Simulation summary

Task: estimate the MS-PBEl result for CsRbP2O5 [P1] (remark: doubtful).
Answer: hole effective mass (harmonic mean over directions) 6.382 m0

Task: estimate the r2SCAN+D3(BJ) result for CBr2OS [P21/c].
Answer: volume 24.0 Å3/atom

Q: What does DFT-r2SCAN give for CdCu4In [F-43m]?
A: The volume is 14.5 Å3/atom.

Task: estimate the DFT-PBEsol result for BaAuSn [P63/mmc].
Answer: B0 47 GPa

Task: estimate the r2SCAN+SOC result for W2PtAl3 [R-3m].
Answer: calculated band gap 0.00 eV

Task: estimate the PBEsol0 result for SiO2 (silica) [P21/c] (-1% biaxial strain in the (001) plane).
Answer: calculated band gap 8.26 eV
Measurements on unstrained SiO2 (phase not stated) find a band gap of 9.0 eV (indirect).

Task: estimate the DFT-PBEsol result for Co4NiCu3 [R-3m].
Answer: net magnetic moment μ 0.88 Bohr magnetons per atom

Q: What does DFT-r2SCAN give for PbCa3O4 [Pm-3m]?
A: The hole effective mass (harmonic mean over directions) is 0.136 m0, the Voigt–Reuss–Hill shear modulus is 64.47 GPa, the E_VRH is 162.2 GPa, the c11 is 210.9 GPa and the c12 is 61.95 GPa.

Task: estimate the DFT (LDA) result for Rb3AlF6 [I4/mmm] (on the lattice of Cs3AlF6).
Answer: calculated band gap 4.62 eV

Task: estimate the DFT-r2SCAN result for D019 V3Sn (-1% biaxial strain in the (0001) plane).
Answer: a 5.563 Å, length of lattice vector c 4.538 Å, crystallographic density Dx 7.414 g cm⁻³, mean nearest-neighbor separation 2.583 Å, shortest Sn–neighbor distance in the first coordination shell 2.786 Å and maximum first-shell bond length around tin 2.871 Å
As measured, unstrained V3Sn (P63/mmc) has a = 5.694, c = 4.555 Å (diffraction).

Task: estimate the DFT-PBEsol result for gittinsite (CaZrSi2O7).
Answer: hole effective mass (harmonic mean over directions) 2.599 m0

Q: What does DFT-r2SCAN give for La2YO2 [I4/mmm]?
A: The crystallographic density Dx is 4.508 g cm⁻³, the mean nearest-neighbor separation is 2.700 Å, the a is 4.047 Å, the length of lattice vector c is 17.93 Å and the ⟨dNN⟩ (Y site, 20-fold coordination) is 4.513 Å.

Q: What does GLLB-SC give for Zn4SeTe2S [Cm] (+0.8% uniaxial strain along [001])?
A: The electron effective mass is 0.13 m0.

Q: What does PET-OMat-S (machine-learned potential) give for SnInO4 [I-4m2]?
A: The volume is 15.1 Å3/atom.

Q: What does DFT-HSE06 give for MnWN2 [P63/mmc]?
A: The near-Fermi-level density of states (DOS, window half-width ≈ 0.2 eV) is 0.062 states/eV per atom and the maximum site-projected spin moment is 4.112 Bohr magnetons.

Task: estimate the HSE06+D3 result for C7H6ClNO2 [P-1] (at 1.5 GPa).
Answer: calculated band gap 4.58 eV

Task: estimate the DFT-r2SCAN result for TiPtNiZn [I-4m2].
Answer: a 3.856 Å, length of lattice vector c 7.294 Å, crystallographic density Dx 11.24 g cm⁻³ and mean nearest-neighbor separation 2.654 Å

Task: estimate the evGW0@r2SCAN result for CsAgS3 [C2/c] (+1% biaxial strain in the (001) plane).
Answer: calculated Eg^dir 3.526 eV

Q: What does DFT-PBEsol give for CrV2NbN4 [C2/m]?
A: The enthalpy of formation is -1.03 eV per atom.

Task: estimate the PET-OMAD-S (machine-learned potential) result for Ta2NbRu3 [P4/mmm] (at 5 GPa).
Answer: volume 15.2 Å3/atom

Q: What does SevenNet-l3i5 (machine-learned potential) give for Sr2RhCdN [P4/mmm] (-1% uniaxial strain along [001])?
A: The elastic strain energy is 0.751 meV/atom and the uniaxial normal stress (compression negative) is -1.037 GPa.

Q: What does r2SCAN+D3(BJ) give for C11H8BrN3O [P-1] (at 3 GPa)?
A: The hole effective mass (harmonic mean over directions) is 1.784 m0.

Task: estimate the DFT-PBEsol result for IrF3 [R-3c].
Answer: lowest q = 0 optical phonon frequency ν_opt (minus sign if imaginary) 161.9 cm⁻¹

Q: What does vdW-DF2 give for SrSc2S3O [Cmc21]?
A: The volume is 20.7 Å3/atom.

Q: What does DFT-HSE06 give for Li7Ag2 [P-31m]?
A: The calculated band gap is 0.00 eV.

Q: What does DFT-r2SCAN give for K2NaYCl6 [R-3] (-3% biaxial strain in the (0001) plane)?
A: The volume is 28.1 Å3/atom.

Q: What does SevenNet-l3i5 (machine-learned potential) give for ErAlH6 [R-3m]?
A: The Voigt–Reuss–Hill shear modulus is 37.40 GPa, the E_VRH is 95.14 GPa, the c11 is 106.8 GPa, the c12 is 46.99 GPa, the c13 is 25.79 GPa and the c33 is 237.9 GPa.

Task: estimate the PET-OMat-S (machine-learned potential) result for HgGe2SnSe4 [Cmmm].
Answer: Voigt–Reuss–Hill shear modulus 20.23 GPa, E_VRH 53.81 GPa, Voigt-Reuss-Hill Poisson ratio ν_VRH 0.330, longitudinal sound velocity vl (polycrystalline) 3.476 km s⁻¹, transverse elastic wave velocity in the polycrystal 1.752 km s⁻¹ and Debye temperature from elastic constants 201.1 K

Q: What does DFT-PBEsol give for Hf2Co3Ni4 [C2/m] (-2.4% biaxial strain in the (010) plane)?
A: The volume is 11.9 Å3/atom.

Q: What does TPSS give for InTeBr [C2/m] (on the lattice of RhTeBr)?
A: The near-Fermi-level density of states (DOS, window half-width ≈ 0.2 eV) is 0.129 states/eV per atom.

Q: What does DFT-HSE06 give for Rb3RhH6 [Fm-3m] (at 3 GPa)?
A: The calculated Eg^dir is 4.847 eV and the median photon energy hν for optical transitions is 9.063 eV.

Q: What does r2SCAN+rVV10 give for PbMgSe2 [Pmmn] (+4.5% shear strain between [010] and [100])?
A: The elastic strain energy is 7.646 meV/atom and the σ_shear is 1.891 GPa.